PET-OMat-S (machine-learned potential) gives tetragonal LiLaTi₂O₆ (I-42m) a mean atomic volume of 12 A^3/atom.

PBE gives KAg2PS4 (I-42m) a ΔEf of -0.5 eV per atom.

r²SCAN predicts that cadmium telluride has a bulk modulus B0 of 41 GPa. Measurements on CdTe (F-43m) find a bulk modulus of 42 GPa (zincblende, powder, high-pressure XRD).

PBEsol gives tetragonal Ru₂IrNi₂Al₅ (P4mm) ((001)-plane biaxial strain: +2.25%) a near-Fermi-level density of states (DOS, window half-width ≈ 0.2 eV) of 0.464 states/eV per atom, an E_strained − E_unstrained of 13.90 meV atom⁻¹ and a direction-averaged in-plane stress σip (positive for tension) of 7.752 GPa.

PBEsol predicts that tetragonal BaGa₂ZrO₆ (P4/mmm) has a ρ_calc of 6.864 g cm⁻³, a mean NN distance of 2.053 Å, a lattice parameter a of 3.818 Å, a lattice parameter c of 7.702 Å and an avg. NN distance at the Ga site (6 neighbors) of 1.930 Å.

PBE gives tetragonal Fe₆CoPt (P4/mmm) a near-Fermi-level density of states (DOS, window half-width ≈ 0.2 eV) of 0.603 states/eV per atom, a spin polarization ratio near the Fermi energy of -44.75 % and a maximum local spin moment of 2.754 μ_B.

PBEsol gives WSe3 (Pm-3m) a mean atomic volume of 29 A^3/atom.

PBEsol gives Mg3Co5O8 (P3m1) (remark: not the ground state) a calculated Eg of 0.0 eV.

Stillinger-Weber (force field) predicts that monoclinic Zn₄Te₃S (Cm) (uniaxially strained by +3% along [010]) has a mean atomic volume of 26 A^3/atom.

PBE0@PBE predicts that Sn3HfO8 (C2/m) has a calculated min. direct gap of 4.090 eV.

PET-MAD-S 1.6 (machine-learned potential) predicts that tetragonal Ba₃ZnP₂S (P4/mmm) (external pressure of 0.5 GPa) has a softest optical mode frequency at q = 0 (negative if unstable) of 36.33 cm-1.

PBEsol gives orthorhombic alumina (Pna2₁) ((001)-plane biaxial strain: +1%) a conduction-band effective mass of 0.37 m0.

PBEsol gives B2 PdMn (Pm-3m) (remark: not the ground state) a near-Fermi-level density of states (DOS, window half-width ≈ 0.2 eV) of 0.557 states/eV per atom, an average band velocity magnitude at EF of 6.016 10⁵ m/s, a spin polarization ratio near the Fermi energy of -42.62 %, a stiffness matrix element C11 of 134.6 GPa, a stiffness matrix element C12 of 162.8 GPa and a stiffness matrix element C44 of 93.05 GPa.

optB86b-vdW predicts that trigonal RuCoIrSi₆ (P3m1) (remark: doubtful: it includes the strain energy of another functional's geometry) has a ΔEf of -0.4 eV per atom.

rev-vdW-DF2 gives hexagonal MoVP₂Br₂ (P-6m2) (in the MoVP₂Cl₂ lattice) a near-Fermi-level density of states (DOS, window half-width ≈ 0.2 eV) of 0.878 states/eV per atom.

LDA predicts that 4H-zinc sulfide has a conduction-band effective mass of 0.17 m0. In experiments on ZnS (phase not stated), the electron mass is 0.28 m_e (300 K).

PBEsol+SOC gives a sheet of CuZnAsBr (remark: doubtful) a vacuum work function of 5.1 eV.

PBEsol gives hexagonal Pb₅HgS₆ (P-6m2) a ΔEf of -0.4 eV per atom.

PBEsol gives orthorhombic ScPb₂TaO₆ (Pmm2) ((001)-plane biaxial strain: +1%) a calculated min. direct gap of 2.656 eV.

PBEsol gives orthorhombic K₂PbWF₁₂ (Cmmm) a calculated Eg of 2.4 eV.

PET-MAD-S 1.6 (machine-learned potential) predicts that Ag2CuSn (Pmn21) has a mean atomic volume of 17 A^3/atom.

PBEsol gives HfZr2TiO8 (C222) (+1% biaxial strain in the (001) plane) an E_strained − E_unstrained of 1.371 meV atom⁻¹ and a direction-averaged in-plane stress σip (positive for tension) of 1.810 GPa.

PBE predicts that hexagonal lutetium disilicide (P6/mmm) ((0001)-plane biaxial strain: +1%) has a near-Fermi-level density of states (DOS, window half-width ≈ 0.2 eV) of 0.526 states/eV per atom, an average band velocity magnitude at EF of 7.062 10⁵ m/s, an E_strained − E_unstrained of 1.685 meV atom⁻¹ and a direction-averaged in-plane stress σip (positive for tension) of 1.809 GPa.

PBEsol predicts that fluorite-type PtAl2 (Fm-3m) has a bulk modulus B0 of 140 GPa.

PBE predicts that monoclinic SnGeSi₄N₈ (Pm) (uniaxially strained by +1.2% along [100]) has a lattice parameter a of 7.980 Å, a lattice constant b of 3.034 Å, a lattice parameter c of 7.959 Å, a ρ_calc of 4.125 g cm⁻³, a mean NN distance of 1.774 Å and a shortest Sn–X distance (X in the first shell) of 1.954 Å.

PET-MAD-S 1.6 (machine-learned potential) predicts that tetragonal HfNbCN (P4/mmm) has a softest optical mode frequency at q = 0 (negative if unstable) of 135.4 cm-1.

MACE-MPA-0 (machine-learned potential) predicts that orthorhombic MnCoPtCu (Pmmm) has a bulk modulus B0 of 179 GPa.

PBEsol gives monoclinic carbon dioxide (C2) a lattice parameter a of 6.060 Å, a lattice constant b of 9.992 Å, a lattice parameter c of 4.008 Å, a ρ_calc of 2.643 g cm⁻³, a mean NN distance of 1.387 Å and an angle β between the conventional lattice vectors a and c of 114.3 °. Experiment gives CO2 (solid, Pa-3) a density of 1.56 g/cm³ (solid).

PBE+D3(BJ) gives trigonal SnSTe (P3m1) (uniaxially strained by +1% along [0001]) a mean atomic volume of 26 A^3/atom.

r²SCAN predicts that Ti2TaCo3 (Cm) (-2.4% uniaxial strain along [001]) has a near-Fermi-level density of states (DOS, window half-width ≈ 0.4 eV) of 0.871 states/eV per atom, an E_strained − E_unstrained of 2.212 meV atom⁻¹ and a uniaxial stress σ (positive in tension) of -2.060 GPa.

HSE06@PBE gives 1T-tin diselenide (shear strain of +1.5% between the [1-100] and [11-20] directions) a calculated Eg of 0.9 eV. Experimentally, unstrained SnSe2 (CdI2 type (C6), P-3m1) has a band gap of 1.0 eV (indirect).

PBEsol predicts that monoclinic sodium orthothioborate (C2/c) (shear strain of +3% between the [001] and [010] directions) has a mean NN distance of 2.242 Å, a shortest S–X distance (X in the first shell) of 1.831 Å and a distance from S to its farthest first-shell neighbor of 1.854 Å.